## In4TeSe2S in #160
MACE-MPA-0+D3(BJ) (machine-learned potential) results
B_0: 23 GPa

## Zr3Mg in #223
PBEsol results
B_0: 85 GPa

## Mg3PH3 in #221
PBEsol results
B_0: 54 GPa

## Zn2SSe in R3m
PBEsol results
B_0: 71 GPa

## B2 ScRh
PBEsol results
B_0: 154 GPa

## B4P3N in #215
GFN1-xTB (tight binding) results
B_0: 196 GPa

## LiInW2O8 (lithium indium double tungstate) in #3
PET-OMAD-S+D3(BJ) (machine-learned potential) results
B_0: 117 GPa

## NbN in Fm-3m
r2SCAN results
B_0: 325 GPa
expt.: bulk modulus 348 GPa

## Mn2Fe3CoNi4 in #99
MACE-MPA-0 (machine-learned potential) results
B_0: 131 GPa

## NiTa2O6 (nickel tantalate) in #2
PET-OMat-S (machine-learned potential) results
B_0: 82 GPa

## Hf3Ta2Nb2N7 in #160
PET-OMAD-S (machine-learned potential) results
B_0: 276 GPa

## Mg2TiSiO6 in Cm
MACE-MPA-0+D3(BJ) (machine-learned potential) results
B_0: 165 GPa

## Ni3Pd in #164
EAM (force field) results
B_0: 140 GPa

## B3AlP2Sb2 in Amm2
PET-MAD-S 1.6 (machine-learned potential) results
B_0: 105 GPa

## RuCo2NiSi8 in #12
SevenNet-0 (machine-learned potential) results
B_0: 150 GPa

## PbAl2TiO6 in #123
PBE results
B_0: 184 GPa

## TiVO4 in #7
PET-OMat-S (machine-learned potential) results
B_0: 172 GPa

## hcp copper
PBEsol results
B_0: 164 GPa
expt.: Cu (fcc, Fm-3m): bulk modulus 139 GPa (synchrotron powder XRD under pressure)

## Au2CuIn in P3m1
SevenNet-l3i5 (machine-learned potential) results
B_0: 91 GPa

## antifluorite Li2Se in Fm-3m
PBE+D4 results
B_0: 37 GPa

## GeZr2O6 in #21
SevenNet-l3i5 (machine-learned potential) results
B_0: 69 GPa

## epsilon-Ti2N in P42/mnm
PBEsol results
B_0: 220 GPa

## Sr3Si2P4 in #15
SevenNet-l3i5 (machine-learned potential) results
B_0: 47 GPa

## FeCo2Ni4Cu in #25
MACE-MPA-0 (machine-learned potential) results
B_0: 192 GPa